Computed values

- PbZrO3 [Amm2], +1.5% uniaxial strain along [010]: HSE06@PBE theoretical band gap 3.63 eV
- SnSi2Ge3 [I-4m2, no. 119]: DFT-HSE06 theoretical band gap 0.82 eV
- Ti2CrCN2 [P-3m1], -1.5% biaxial strain in the (11-20) plane: DFT-PBEsol density of states within about 0.2 eV of the Fermi level 0.302 states/eV per atom, spin polarisation near the Fermi level -19.97 %, largest spin moment on one atom 2.174 μB, energy relative to the unstrained cell 7.962 meV/atom, mean in-plane stress, positive in tension -9.345 GPa
- In3AlSb3As [Pm, no. 6], +1.2% [010] uniaxial strain: DFT-PBE energy relative to the unstrained cell 0.823 meV/atom, uniaxial stress, positive in tension 0.663 GPa
- ZnZrO3 [R3c, no. 161]: rigid-ion Morse (force field) lowest optical phonon at the zone centre (negative if imaginary) 120.5 cm⁻¹
- marcasite-type RuAs2 [Pnnm, no. 58], [010] axis strained by +1.5%, remaining dimensions unchanged: DFT-PBE hole mass (harmonic mean over directions) 0.284 m_e, energy relative to the unstrained cell 4.237 meV/atom, uniaxial stress, positive in tension 5.126 GPa
- SiO2 [Cc], +1% uniaxial strain along [010]: PET-OMat-S (machine-learned potential) volume 15.9 Å³/atom [observed: unstrained SiO2 (Cc): volume = 14.74 Å³/atom (diffraction)]
- PbSi6C5Ge2 [R3m, no. 160]: DFT (LDA) density of states within about 0.4 eV of the Fermi level 0.144 states/eV per atom
- Ta3TiSe8, sheet: DFT-r2SCAN theoretical band gap 0.00 eV
- BaSrTiPbO6 [Pmm2, no. 25], (001) plane strained biaxially by +1.6%: DFT-PBE (remark: doubtful) hole mass (harmonic mean over directions) 1.331 m_e
- Cd4ZnHgSe2Te4 [P3m1, no. 156]: PET-OMAD-S (machine-learned potential) bulk modulus 44 GPa
- NbMoSSe3 [P3m1, no. 156]: GFN1-xTB (tight binding) (remark: without LO-TO splitting) highest zone-center phonon 320 cm-1
- Pt5SSe6Te3 [P3m1], -1% biaxial strain in the (0001) plane: r²SCAN+D3(BJ) theoretical band gap 0.00 eV
- 2H-WSe2 [P63/mmc, no. 194], -3.6% [0001] uniaxial strain: GFN1-xTB (tight binding) volume 18.3 Å³/atom [observed: unstrained WSe2 (P63/mmc): volume = 20.15 Å³/atom (diffraction)]
- Mo3S4Te2, ultrathin sheet, uniaxial strain of +0.8% parallel to the shortest primitive vector: PBE0@PBE (remark: doubtful) ionization potential 5.42 eV
- WPtGe [P-62m]: DFT (LDA) (remark: doubtful: it includes the strain energy of another functional's geometry) formation energy 0.07 eV/atom
- InGaO3 [R3c, no. 161], (0001) plane strained biaxially by -3%: DFT-PBEsol volume 10.7 Å³/atom [observed: unstrained InGaO3 (P63/mmc): volume = 11.42 Å³/atom (diffraction)]
- Sr2TiSnO6 [P4/mmm, no. 123]: DFT-PBE theoretical band gap 1.86 eV
- Mn3WP2As2 [Pm, no. 6]: DFT-PBEsol volume 13.4 Å³/atom
- CsCl-type CsBr, (110) plane strained biaxially by -2.4%: DFT-PBEsol (remark: without LO-TO splitting) highest zone-center phonon 86 cm-1 [observed: unstrained CsBr (Pm-3m): highest zone-centre phonon = 76.39 cm⁻¹ (measured phonon dispersion)]
- cubic perovskite PbHfO3: PET-OMAD-S (machine-learned potential) volume 13.9 Å³/atom [observed: PbHfO3 (Pbam): volume = 13.97 Å³/atom (diffraction)]
- B1 NbC: DFT-PBE lattice constant a 4.487 Å, density 7.713 g/cm³, mean distance to the nearest neighbour 2.244 Å [observed: a = 4.47 Å (298 K), density = 7.6 g/cm³ (rock-salt)]
- YGa3Al2N6 [Cm, no. 8]: PET-OMAD-S (machine-learned potential) bulk modulus 167 GPa
- MoSeTe [P3m1, no. 156]: HSE06@PBE (remark: doubtful: the step to a band edge, which was taken from another method's bands, may not hold here) theoretical band gap 0.79 eV
- PbSn4Te5 [I4/mmm]: DFT-PBE volume 33.9 Å³/atom
- RuNiSi2 [Pmn21, no. 31]: HSEsol theoretical smallest direct gap 0.444 eV
- Gd2O2Se [P-3m1, no. 164], -0.75% [0001] uniaxial strain: DFT-PBEsol (remark: without LO-TO splitting) highest zone-center phonon 433 cm-1
- Hf4Se3S5 [Cm, no. 8], Cm-type order, 50% pairs of dissimilar atoms: DFT-HSE06 theoretical band gap 1.29 eV
- matlockite-type BaFI [P4/nmm], -2.25% uniaxial strain along [110]: PBE+D3(BJ) (remark: doubtful: it relaxed to a cell whose proportions differ from the given one's by over 8%) volume 28.6 Å³/atom [observed: unstrained BaFI (P4/nmm): volume = 28.74 Å³/atom (diffraction)]
- TaCrC2 [P4/mmm], on the lattice of TaMoC2: DFT-r2SCAN magnetic moment 0.63 μB/atom
- MgLi2 [Fd-3m, no. 227], (001) plane strained biaxially by +1%: DFT-PBEsol (remark: without LO-TO splitting) highest zone-center phonon 489 cm-1
- NaNbS2 [P63/mmc, no. 194]: DFT-PBEsol volume 17.6 Å³/atom [observed: volume = 17.81 Å³/atom (diffraction)]